First-principles data

ordered GaSb0.75As0.25 in I-42m, No. 121 was studied in r²SCAN+rVV10, where its average phonon frequency of the Ga atoms equals 167 cm^-1, its average phonon frequency of the Sb atoms equals 133 cm^-1 and its average phonon frequency of the As atoms equals 178 cm^-1.

Holes in the valence band of Bi3Mg2Sb3O14 in R-3m, No. 166 was studied in HSE06 + SOC, where its absolute Seebeck coefficient S(T = 900 K) at doping level N = 1e+18 cm⁻³ equals 802 μV K⁻¹, its absolute Seebeck coefficient S(T = 900 K) at doping level N = 1e+19 cm⁻³ equals 603 μV K⁻¹, its absolute Seebeck coefficient S(T = 900 K) at doping level N = 1e+20 cm⁻³ equals 405 μV K⁻¹ and its absolute Seebeck coefficient S(T = 900 K) at doping level N = 1e+21 cm⁻³ equals 204 μV K⁻¹.

Within r²SCAN+rVV10, K2AgAuTe2 in P-6m2, No. 187 (remark: without LO-TO splitting) is found to have a highest Γ-point phonon frequency of 151 cm^-1.

Sr6P3N in R-3 was studied in r²SCAN+rVV10, where its rms atomic displacement of strontium per Cartesian direction at 298 K equals 0.118 Å, its rms atomic displacement of phosphorus per Cartesian direction at 298 K equals 0.119 Å and its rms atomic displacement of nitrogen per Cartesian direction at 298 K equals 0.113 Å.

Within DFT (r2SCAN), SrCaLaBiO6 in Pc, No. 7 is found to have an ε_inf of 4.16, an ionic permittivity of 15.0, a refractive index of 2.04, an optical anisotropy Δn of 0.036, a below-bandgap Fresnel reflectance of 0.117 and an electronic part of the polarisability (αel) of 18.3 Å³ per formula unit.

SrZnBi2 in I4/mmm, No. 139 was studied in PBEsol + SOC, where its Fermi-surface rms of the electron group velocity equals 0.35 ×10⁶ m/s, its logarithmic average phonon frequency ω_log equals 6.3 meV, its root-mean-square phonon energy ħω_2 weighted by electron–phonon coupling equals 8.5 meV, its electron-phonon coupling constant λ times mean square phonon energy equals 29 meV², its phonon energy ħω where cumulative λ(ω) reaches λ/2 equals 6.9 meV and its highest phonon energy ħω_max equals 19 meV.

Within r²SCAN+rVV10, BaGeP2 in I-42d, No. 122 (remark: without LO-TO splitting) is found to have a highest Γ-point phonon frequency of 377 cm^-1.

BaMnAsF in P4/nmm, No. 129 was studied in PBEsol+U, where its ε(0) equals 14.1.

Sr3Lu4O9 in R32 was studied in DFT (r2SCAN), where its ordinary index of refraction no (E ⊥ c) equals 1.926 and its refractive index for light polarized along the c axis equals 1.960.

LiCl in P63mc was studied in DFT (r2SCAN), where its elastic stiffness constant C11 equals 38.9 GPa, its elastic stiffness constant C12 equals 21.5 GPa, its elastic stiffness constant C13 equals 19.2 GPa, its elastic stiffness constant C33 equals 39.3 GPa and its elastic stiffness constant C44 equals 9.2 GPa.

Within DFT (r2SCAN), sodium aurate in Cmcm, No. 63 is found to have a position of the strongest infrared absorption band of 557 cm^-1, an intensity of the strongest infrared line of 1078 km/mol, a total infrared absorption intensity of 1616 km/mol and a maximum polar-mode LO frequency ωLO of 690 cm^-1.

Within r²SCAN + SOC, conduction electrons in LiGaMo2O8 in P-1, No. 2 (remark: The electrons are so heavy that they may hop rather than move in bands, which the calculation assumes) is found to have an absolute Seebeck coefficient S(T = 600 K) at doping level N = 1e+18 cm⁻³ of -785 μV K⁻¹, an absolute Seebeck coefficient S(T = 600 K) at doping level N = 1e+19 cm⁻³ of -586 μV K⁻¹, an absolute Seebeck coefficient S(T = 600 K) at doping level N = 1e+20 cm⁻³ of -388 μV K⁻¹ and an absolute Seebeck coefficient S(T = 600 K) at doping level N = 1e+21 cm⁻³ of -185 μV K⁻¹.

Within r²SCAN+U, Na6MnCl8 in Fm-3m is found to have an E_above_hull of 0.0 meV/atom and a crystallographic density Dx of 2.27 g cm⁻³.

Nd2O2S in P-3m1 was studied in DFT (r2SCAN), where its ε_inf equals 4.88, its ionic permittivity equals 8.66, its refractive index equals 2.21, its optical anisotropy Δn equals 0.002, its below-bandgap Fresnel reflectance equals 0.142 and its electronic part of the polarisability (αel) equals 12.6 Å³ per formula unit.

Within r²SCAN+rVV10, Ba2ZnSbP in P21/m is found to have a vibrational Helmholtz free energy at 50 K of 22 meV/atom, a vibrational Helmholtz free energy at 100 K of 15 meV/atom, a vibrational Helmholtz free energy at 200 K of -13 meV/atom, a vibrational Helmholtz free energy at 298 K of -52 meV/atom, a vibrational Helmholtz free energy at 600 K of -216 meV/atom and a vibrational Helmholtz free energy at 1000 K of -493 meV/atom.

Rb2NaAlAs2 in Ibam, No. 72 (at 300 K) was studied in r²SCAN+rVV10, where its 50% quantile of the κL-weighted phonon frequency distribution equals 38 cm^-1 and its 90% quantile of the κL-weighted phonon frequency distribution equals 136 cm^-1.

Within DFT (r2SCAN), ordered Sr0.5Ca0.5F2 in I4_1/amd, No. 141 is found to have a specific heat at constant volume at 298 K of 0.654 kJ/(kg K).

Electrons in MgTi2O5 in C2/c was studied in HSE06 + SOC, where its absolute Seebeck coefficient S(T = 900 K) at doping level N = 1e+18 cm⁻³ equals -815 μV K⁻¹, its absolute Seebeck coefficient S(T = 900 K) at doping level N = 1e+19 cm⁻³ equals -617 μV K⁻¹, its absolute Seebeck coefficient S(T = 900 K) at doping level N = 1e+20 cm⁻³ equals -419 μV K⁻¹ and its absolute Seebeck coefficient S(T = 900 K) at doping level N = 1e+21 cm⁻³ equals -224 μV K⁻¹.

iron(II) oxide in C2/c, No. 15 was studied in r²SCAN+U, where its rms atomic displacement of iron per Cartesian direction at 0 K equals 0.042 Å and its rms atomic displacement of oxygen per Cartesian direction at 0 K equals 0.056 Å.

Within r²SCAN + SOC, conduction electrons in BaSb3 in C2/m, No. 12 (remark: The undoped crystal's own electrons and holes change the coefficient by 10 μV/K or more up to 10²⁰ per cm³ at 300 K, up to 10²¹ at 600 K and up to 10²¹ at 900 K, and the second set's often at heavier doping and lower temperature too. Those values, of which some even have their sign reversed, hang on the overlap, and on giving electrons and holes the same relaxation time. r2SCAN can close a real gap. HSE06 gives these bands no gap) is found to have an absolute Seebeck coefficient S(T = 300 K) at doping level N = 1e+18 cm⁻³ of 2 μV K⁻¹, an absolute Seebeck coefficient S(T = 300 K) at doping level N = 1e+19 cm⁻³ of 2 μV K⁻¹, an absolute Seebeck coefficient S(T = 300 K) at doping level N = 1e+20 cm⁻³ of -1 μV K⁻¹ and an absolute Seebeck coefficient S(T = 300 K) at doping level N = 1e+21 cm⁻³ of -24 μV K⁻¹.

Within HSE06 + SOC, electrons in K2Au2P2Se6 in C2/m is found to have an absolute Seebeck coefficient S(T = 900 K) at doping level N = 1e+18 cm⁻³ of -587 μV K⁻¹, an absolute Seebeck coefficient S(T = 900 K) at doping level N = 1e+19 cm⁻³ of -390 μV K⁻¹, an absolute Seebeck coefficient S(T = 900 K) at doping level N = 1e+20 cm⁻³ of -205 μV K⁻¹ and an absolute Seebeck coefficient S(T = 900 K) at doping level N = 1e+21 cm⁻³ of -69 μV K⁻¹.

zinc germanate in P4_122, No. 91 was studied in DFT (r2SCAN), where its largest phonon frequency in the Brillouin zone equals 722 cm^-1, its arithmetic mean of the phonon frequencies equals 368 cm^-1, its θD (from mean phonon frequency) equals 705 K, its largest phonon band gap equals 12 cm^-1, its E_ZPE equals 68.4 meV/atom and its specific heat at constant volume at 298 K equals 0.493 kJ/(kg K).

Ba3Si2B6O16 in P-1 was studied in DFT (r2SCAN), where its rms atomic displacement of barium per Cartesian direction at 0 K equals 0.037 Å, its rms atomic displacement of silicon per Cartesian direction at 0 K equals 0.040 Å, its rms atomic displacement of boron per Cartesian direction at 0 K equals 0.051 Å and its rms atomic displacement of oxygen per Cartesian direction at 0 K equals 0.056 Å.

Within DFT (r2SCAN), Y2MoO6 in I4_1/acd, No. 142 is found to have a volume per atom of 12.9 Å³ per atom. In experiments on Y2MoO6 (C2/c), the volume is 12.70 Å³/atom (diffraction).